First-principles data

We ran LDA on the (110) surface of TaAu4 [I4/mmm] (8.2 Å film) (remark: doubtful: it includes the strain energy of another functional's geometry) and found that its surface energy per unit area is 1.81 J/m^2.

We ran r2SCAN+D3(BJ) on CaThI6 [C2/m] and found that its cell length a is 7.620 Å, its b is 13.01 Å, its unit cell dimension c is 7.607 Å, its volumetric mass density is 4.804 g cm⁻³, its mean distance to the closest neighbouring atom is 3.073 Å and its conventional-cell β is 108.6 °.

When the (110) surface of Co5CuGa4 [P4/mmm] (8.0 Å film) is calculated with HSE06, the magnetic moment per atom is 0.83 μ_B/atom.

When a (010)-oriented In3Al2NP4 surface [Cm] (3.9 Å thin film) is calculated with HSE06, the calculated smallest direct gap is 2.983 eV.

We ran PBEsol on a 2D form of GeO and found that its VBM depth below vacuum is 5.72 eV.

We ran PET-MAD-S 1.6 (machine-learned potential) on Hf8ZrTi3N4 [C2/m] and found that its V/N is 16.5 Å³/atom.

We ran r2SCAN on a Ga-for-In substitution in BaAu2InBi [I-4m2] (1 out of 5) and found that its density of states within about 0.4 eV of the Fermi energy is 0.443 states/eV per atom.

We ran r2SCAN on a (001)-oriented PtBiSb surface [P2_13] (6.6 Å thin film) and found that its mean distance to the closest neighbouring atom is 2.640 Å, its film thickness t from the outermost nuclear positions is 4.741 Å and its shortest interatomic contact is 2.586 Å.

We ran MACE-MPA-0 (machine-learned potential) on a neutral Ni vacancy in Co5NiAgCu [P2] (32-atom cell, chemical potentials of the pure elements) and found that its formation enthalpy is 1.20 eV.

When SrB2PtO6 [R-3] is calculated with PBEsol, the calculated largest gap near E_F is 2.300 eV and the calculated energy separation between the highest filled and lowest empty states is 2.300 eV.

We ran rev-vdW-DF2 on a neutral Sc vacancy (next to 2 Ge, 10 Sc and 3 Te) in Sc10Ge3Te3 [P-62m] (32-atom cell, chemical potentials of the pure elements) (remark: doubtful: it includes the strain energy of another functional's geometry) and found that its formation enthalpy is 1.54 eV.

When SrAuP [Pmmm] is calculated with r2SCAN, the density of states within about 0.4 eV of the Fermi energy is 0.218 states/eV per atom.

When a (10-10)-oriented SrAgCu2Sb2 surface [P-3m1] (11.4 Å thin film) is calculated with r2SCAN+SOC, the vacuum work function is 4.48 eV.

We ran r2SCAN+D4 on a 2D form of SrH2S2 [P-3m1] (1 layer thick) and found that its conduction band minimum below the vacuum level is 0.95 eV.

We ran r2SCAN on an As-for-Ge substitution in Mn2Ge [P6_3/mmc] (doped with 25% arsenic) and found that its density of states within about 0.4 eV of the Fermi energy is 0.529 states/eV per atom, its spin polarization around the Fermi energy is -16.78 %, its total spin magnetic moment of the cell is 26.15 μB and its largest atomic spin magnetic moment is 3.560 μB.

We ran HSE06 on a neutral Cl vacancy (site 2 of 3) in MoOCl3 [P2_1/c] (simulation box of 40 atoms) and found that its calculated largest gap near E_F is 1.948 eV, its calculated energy separation between the highest filled and lowest empty states is 1.948 eV, its total spin magnetic moment of the cell is 7 μB and its largest atomic spin magnetic moment is 0.701 μB.

We ran r2SCAN+SOC on As substituting for Ge (next to 3 Hf and 6 Ru) in HfRuGe [Cc] (1 in 12) and found that its density of states within about 0.4 eV of the Fermi energy is 0.326 states/eV per atom.

When Mg2La4HgSn [Pmmm] is calculated with PBEsol, the V/N is 29.2 Å³/atom.

When a (010)-oriented HfZr2N surface [Immm] (4.4 Å thin film) is calculated with LDA, the density of states within about 0.2 eV of the Fermi energy is 0.584 states/eV per atom.

We ran PBEsol on Pd substituting for Ni in LaIr3Ni2 [P6/mmm] (1 in 12) and found that its density of states within about 0.4 eV of the Fermi energy is 0.920 states/eV per atom.

We ran r2SCAN on Ca2La3Ir2 [C2/m] and found that its formation enthalpy is -0.54 eV atom⁻¹.

We ran PET-OMat-S (machine-learned potential) on a neutral B vacancy in Ga3BAs4 [P3m1] (32-atom cell, chemical potentials of the pure elements) and found that its formation enthalpy is 0.17 eV.

We ran PBEsol+DMFT on monoclinic Ba2TiO4 and found that its maximum long-time d-shell magnetic moment in the paramagnetic phase is 0.000 μB and its largest unscreened (instantaneous) d-shell local moment is 1.247 μB.

We ran r2SCAN on a neutral Fe vacancy in FePt3 [I4/mmm] (supercell size: 32 atoms, chemical potential limit: Fe-rich) and found that its formation enthalpy is 2.05 eV.

When a Br-for-Te substitution (site 2 of 2) in ScTe [P6_3/mmc] (1 out of 16) is calculated with PBEsol+SOC, the density of states within about 0.4 eV of the Fermi energy is 0.673 states/eV per atom.

When In3Ga3P2Sb2As2 [C2] is calculated with HSE06, the calculated bandgap energy is 0.68 eV.

We ran HSE06 on a (10-10)-oriented Mg6Pt2Ag surface [P-3m1] (4.0 Å thin film) and found that its calculated bandgap energy is 0.00 eV.

We ran HSE06 on the (001) surface of BaCrO4 [Cmcm] (11.9 Å film) and found that its calculated smallest direct gap is 4.014 eV. In the lab, bulk BaCrO4 (Pnma) shows a band gap of 2.63 eV (powder, UV-visible diffuse reflectance).

We ran PBEsol on CsAgCdTe2 [I-4m2] and found that its wavenumber of the lowest-lying optical phonon at the Brillouin zone centre (negative if imaginary) is 25.86 cm⁻¹.

We ran PBEsol on BaSrTi2Sn4O12 [I4mm] and found that its harmonic mean of the directional hole effective masses is 0.864 m_e.

We ran r2SCAN on a (110)-oriented Co3Ni2Si5 surface [P4/mmm] (7.9 Å thin film) and found that its mean distance to the closest neighbouring atom is 2.327 Å, its film thickness t from the outermost nuclear positions is 6.106 Å and its shortest interatomic contact is 2.247 Å.

When Nb8AsP7 [Cmm2] is calculated with r2SCAN, the cell length a is 6.696 Å, the b is 6.717 Å and the unit cell dimension c is 11.47 Å.